[r2SCAN meta-GGA] tetragonal CaPd2Si2 (I4/mmm): contrast of the reflectance between polarisations at 633 nm = 12 points, ratio of the second-greatest to the greatest of the three principal plasma energies = 0.94
[r2SCAN+D4] FeOCl-type zirconium nitride bromide: volume = 21.8 Å³ per atom [measured: volume 21.37 Å³/atom (diffraction)]
[HSE06 hybrid DFT] α-manganese sulfide (Fm-3m): formation energy = -1.17 eV per atom [measured: formation enthalpy -214 kJ/mol (298 K, thermochemical tables)]
[r2SCAN meta-GGA] orthorhombic CsBa2LaO4 (Cmmm): computed band gap = 2.55 eV